[HSE06] cobalt chloride, nanosheet, +1.2% biaxial strain in its plane: electron affinity χ = 4.03 eV
[PBE+D3(BJ)] ordered ReS0.75SeTe0.25 [No. 8]: average DOS within approximately ±0.4 eV of the Fermi level = 0.304 states/eV per atom
[PET-MAD-S 1.6 (machine-learned potential)] antiperovskite InSc3C [No. 221]: formation energy per atom = -0.84 eV per atom
[PBEsol] WN [P63/mmc]: mean atomic volume = 10.0 Å³ per atom; vs expt.: WN (P-6m2): volume 10.23 Å³/atom (diffraction)